{"compound": "HfSi6C3Ge4", "space_group": "R3m, rhombohedral", "method": "DFT (PBEsol)", "cell volume per atom [Å³ per atom]": 16.8}
{"compound": "CrB2", "space_group": "R-3m, rhombohedral", "system": "biaxially strained by -1.2% in the (10-10) plane", "method": "SevenNet-0 (machine-learned potential)", "cell volume per atom [Å³ per atom]": 7.9, "experiment": "unstrained CrB2 (P6/mmm): volume 7.82 Å³/atom (diffraction)"}